{"formula": "BaVS3", "sg": "Pm-3m", "xc": "r²SCAN-L", "DOS within ~0.2 eV of E_F [states/eV per atom]": 0.713, "spin polarization near the Fermi level [%]": 79.84, "highest spin magnetic moment among all atomic sites [μ_B]": 1.048}
{"formula": "C2H8CaN2O4Te2", "sg": "P21/c", "case": "at p = 8 GPa", "xc": "rVV10", "atomic volume [A^3/atom]": 10.7}
{"formula": "C6H8N10O10", "sg": "P-1", "case": "ε_biax = +1.6% in the (010) plane", "xc": "rVV10", "energy difference ΔE with respect to the unstrained lattice [meV/atom]": 0.576, "average in-plane stress (tensile positive) [GPa]": 0.609}
{"formula": "L10 NiPt", "sg": "P4/mmm", "case": "+4.5% shear strain between [001] and [100]", "xc": "WC", "DOS within ~0.2 eV of E_F [states/eV per atom]": 1.532, "mean magnitude of the group velocity on the Fermi surface [10⁵ m/s]": 3.126, "spin polarization near the Fermi level [%]": -45.63, "highest spin magnetic moment among all atomic sites [μ_B]": 0.702, "energy difference ΔE with respect to the unstrained lattice [meV/atom]": 11.00, "shear stress τ [GPa]": 5.930, "experimental value": "unstrained Ni0.5Pt0.5 (alloy, Fm-3m): ordered moment = 0.28 μB (for Ni, magnetic diffuse neutron scattering)"}